Crystal	Space group	Case	Functional	Result	experimental value
orthorhombic FeCu₂	Fmmm	on the lattice of FeIr2	PBEsol	DOS within ~0.4 eV of EF 1.334 states/eV per atom; maximum local spin moment 2.640 μB; magnetocrystalline anisotropy energy (positive for an easy axis) 0.157 meV/atom; magnetocrystalline anisotropy energy density (positive for an easy axis) 1.933 MJ/m³; orbital contribution to the magnetic moment of the most magnetic element 0.112 μB	-
rhombohedral Sb₄S₃	R3̄m	+1% biaxial strain in the (0001) plane	r2SCAN+rVV10	lattice parameter along the a axis 4.066 angstrom; unit-cell edge length c 38.84 angstrom; density ρ 5.225 g/cc; mean distance to the closest neighbouring atom 2.778 angstrom; minimum first-shell distance around S 2.710 angstrom; longest S bond length in the first coordination shell 2.901 angstrom	-
tetragonal Sn₂HfPbO₆	P4mm	-	GW (G0W0 from r2SCAN)	calculated direct band gap 3.410 eV	-
K2NiF4-type Ca₂GeO₄	-	+1% uniaxial strain along [110]	vdW-DF-cx	cell volume per atom 12 Å^3/atom	unstrained Ca2GeO4 (Pnma): volume 14.46 Å³/atom (295 K, diffraction)